{"formula": "GaIMgO6", "sg": "P4_2nm", "xc": "r2SCAN+rVV10", "shear modulus [GPa]": 99, "Young's modulus [GPa]": 252}
{"formula": "C8InNb5Sc4Zr", "sg": "P2/m", "xc": "DFT-r2SCAN", "density [g/cm³]": 5.77, "energy above competing phases [meV/atom]": 91, "cohesive energy [eV/atom]": 6.85, "states at Fermi level [per eV per atom]": 0.47}
{"formula": "CsNiAl2Si", "sg": "P4/nmm", "xc": "r2SCAN+rVV10", "shear modulus [GPa]": 25, "Young's modulus [GPa]": 58}
{"formula": "GeIr2O6", "sg": "Cmmm", "xc": "DFT-r2SCAN", "bulk modulus [GPa]": 282}
{"formula": "hexagonal cadmium telluride", "experiment": "CdTe (P63mc): band gap = 1.47 eV (film, UV-Vis absorption)", "xc": "DFT-HSE06", "calculated band gap [eV]": 1.61}
{"formula": "MoWZr(013) surface", "sg": "Imma", "xc": "DFT-r2SCAN", "work function [eV]": 3.87}
{"formula": "Cu8Lu7NiPt16", "sg": "I4/mmm", "xc": "DFT-r2SCAN", "largest atomic moment [μB]": 1.22, "magnetisation [T]": 0.00, "size of the spin polarisation at Fermi level [%]": 0.00, "lead of parallel spins over the best other order [meV per magnetic atom]": -13.3}
{"formula": "Cu2Ir3Pt19Si12", "sg": "P-42m", "xc": "DFT-r2SCAN", "bulk modulus [GPa]": 226}